Simulation summary

r²SCAN gives CdZn<sub>2</sub>HgSe<sub>2</sub>Te<sub>2</sub> (Cmm2, orthorhombic) a theoretical min. direct gap of 0.568 eV.

HSE06@PBE predicts that Hf3ZrO8 (Amm2) has a theoretical min. direct gap of 6.448 eV.

GGA-PBE gives HgSO<sub>4</sub> (F-43m, cubic) a theoretical min. direct gap of 1.661 eV.

HSE predicts that CdHgTe<sub>2</sub> (cadmium mercury telluride) (P3m1, trigonal) has a theoretical min. direct gap of 0.361 eV.

LAK gives MgO (magnesium oxide) (P6<sub>3</sub>mc, hexagonal) a theoretical min. direct gap of 4.295 eV. In experiments on MgO (Fm-3m), the band gap is 7.8 eV (direct).

GGA-PBEsol gives Mg<sub>2</sub>ZnO<sub>3</sub> (magnesium zinc oxide) (Immm, orthorhombic) (+1.5% (001) biaxial strain) a theoretical min. direct gap of 3.271 eV.

r²SCAN gives CsCu<sub>2</sub>I<sub>3</sub> (cesium copper iodide) (Cmcm, orthorhombic) ((010) in-plane biaxial strain of +2.25%, no out-of-plane cell relaxation) a theoretical min. direct gap of 2.534 eV.

B3LYP gives TlInS2-III (P63/mmc) (+2% biaxial strain in the (11-20) plane, other dimensions held) a theoretical min. direct gap of 2.311 eV. In experiments on unstrained TlInS2 (layered, C2/c), the smallest direct gap is 2.58 eV (10 K, absorption and reflection spectroscopy).

TPSS gives β-MoSi<sub>2</sub> (P6<sub>2</sub>22, hexagonal) (+2.4% (0001) biaxial strain) (remark: doubtful: the gap is so narrow that the bands may be crossed or inverted) a theoretical min. direct gap of 0.435 eV.

rVV10 predicts that PtSSe (Cm, monoclinic) (same cell size and shape as SnSSe) has a theoretical min. direct gap of 0.722 eV.

HSE06@PBE predicts that ZnB2ZrO6 (No. 148) has a theoretical min. direct gap of 6.287 eV.

GW (G0W0 from PBEsol) gives YScSi<sub>2</sub>O<sub>7</sub> (C2, monoclinic) (uniaxially strained by +2% along [100]) a theoretical min. direct gap of 7.277 eV.

GGA-PBEsol predicts that a two-dimensional crystal of W<sub>2</sub>MoS<sub>6</sub> (tungsten molybdenum sulfide) has a theoretical min. direct gap of 1.860 eV.

PBE0@PBE predicts that HfZrO<sub>4</sub> (hafnium zirconium oxide) (P-4m2, tetragonal) (-0.8% (110) biaxial strain) has a theoretical min. direct gap of 7.065 eV.

HSE03 predicts that Cu<sub>4</sub>ClI<sub>3</sub> (Cm, monoclinic) (shear strain of +5.4% between the [001] and [010] directions) has a theoretical min. direct gap of 2.034 eV.

GGA-PBE predicts that Sr2BiAsO6 (I4/m) (-1.5% biaxial strain in the (001) plane) has a theoretical min. direct gap of 2.426 eV.

GGA-PBEsol predicts that Cs<sub>2</sub>Pb<sub>2</sub>Cl<sub>5</sub>Br (Cmmm, orthorhombic) (shear strain of +4.5% between the [010] and [100] directions) has a theoretical min. direct gap of 1.787 eV.

HSE06+D3(BJ) gives Hg3S2Se (I-4m2) (on the lattice of Cd3S2Se) a theoretical min. direct gap of 0.249 eV.

PBE0@PBE predicts that CsAlSeTe (Fmmm, orthorhombic) (uniaxially strained by -1.5% along [010]) has a theoretical min. direct gap of 3.659 eV.

rSCAN gives PbZnS<sub>2</sub> (lead zinc sulfide) (P3m1, trigonal) a theoretical min. direct gap of 1.882 eV.

revPBE predicts that HfGeZr<sub>2</sub>Se<sub>8</sub> (P-42m, tetragonal) has a theoretical min. direct gap of 0.362 eV.

GGA-PBE predicts that La<sub>2</sub>Sc<sub>2</sub>InGa<sub>2</sub>N<sub>7</sub> (Imm2, orthorhombic) (same cell size and shape as Y<sub>2</sub>Sc<sub>2</sub>InGa<sub>2</sub>N<sub>7</sub>) has a theoretical min. direct gap of 0.373 eV.

r²SCAN+D3(BJ) gives W<sub>2</sub>SSe<sub>3</sub> (P3m1, trigonal) (uniaxial strain ∥ [1-100]: +1.5%, transverse dimensions constant) a theoretical min. direct gap of 1.232 eV.

HSE gives Y<sub>2</sub>AlN<sub>3</sub> (yttrium aluminum nitride) (Immm, orthorhombic) a theoretical min. direct gap of 2.302 eV.